Computed values

At the r2SCANh level, Mn2SrAs2 in P-3m1 shows a lattice constant a of 4.324 Å and a lattice constant c of 7.296 Å. Experiment gives Mn2SrAs2 (P-3m1) a = 4.306, c = 7.315 Å (X-ray diffraction). According to optB86b-vdW, Fe7C3 in Pnma has a lattice constant a of 4.485 Å, a lattice constant b of 6.806 Å and a lattice constant c of 11.646 Å. Experimentally, Fe7C3 (Pnma) has a = 4.537, b = 6.892, c = 11.913 Å (diffraction, on the paper's own axes). According to MS2, B2 CoHf has a lattice constant a of 3.144 Å. In the lab, it shows a = 3.165 Å (primitive cubic, powder, mechanically alloyed). At the RPBE level, beta-FeB in Pnma shows a lattice constant a of 5.461 Å, a lattice constant b of 2.958 Å and a lattice constant c of 4.019 Å. Experimentally, it has a = 5.51, b = 2.95, c = 4.06 Å (powder, room-temperature XRD, on the paper's own axes). According to HSEsol, rhombohedral NbLiO3 in R3c has a lattice constant a of 5.095 Å and a lattice constant c of 13.721 Å. Experimentally, NbLiO3 (R3c) has a = 5.15, c = 13.864 Å (single crystal, congruent composition, Li/Nb = 0.944). According to HSE06, CaZn2P2 in P-3m1 has a lattice constant a of 4.037 Å and a lattice constant c of 6.827 Å. When it is measured, a = 4.038, c = 6.836 Å (trigonal P-3m1 Zintl phase, powder X-ray diffraction refinement). According to PBEsol, MAX-phase V2GeC has a lattice constant a of 2.968 Å and a lattice constant c of 12.083 Å. As measured, V2GeC (P63/mmc) has a = 3.003, c = 12.256 Å (powder XRD). At the PBE+D3 level, hexagonal Mn3Ge in P63/mmc shows a lattice constant a of 5.107 Å and a lattice constant c of 4.168 Å. Experiment gives it a = 5.36, c = 4.32 Å (hexagonal DO19). At the AM05 level, parawollastonite-type CdSiO3 shows a lattice constant a of 7.001 Å, a lattice constant b of 7.295 Å, a lattice constant c of 15.125 Å and a cell angle β of 95.23 degrees. In experiments on it, a = 6.946, b = 7.256, c = 15.07 Å (on the paper's own axes). At the r2SCAN level, orthorhombic InLiS2 shows a lattice constant a of 6.933 Å, a lattice constant b of 8.092 Å and a lattice constant c of 6.530 Å. Experiment gives it a = 6.874, b = 8.033, c = 6.462 Å (orthorhombic wurtzite-type (beta-NaFeO2 type), Pna21 setting, X-ray diffraction, on the paper's own axes). According to SCAN, zircon-type LuPO4 in I41/amd has a lattice constant a of 6.783 Å and a lattice constant c of 5.941 Å. When it is measured, a = 6.783, c = 5.947 Å (diffraction). According to HSE06+D3, Ru2Ge3 in P-4c2 has a lattice constant a of 5.646 Å and a lattice constant c of 9.099 Å. Experiment gives Ru2Ge3 (P-4c2) a = 5.709 Å (tetragonal Ru2Si3 type, x-ray diffraction).